* β-CoAl: HSE06+D3 lattice constant a 2.818 Å [measured: a = 2.86 Å]
* monoclinic Ba2B6O9(OH)4 in P2_1: HSEsol volume 9.7 Å³/atom [measured: volume = 9.86 Å³/atom (296 K, diffraction)]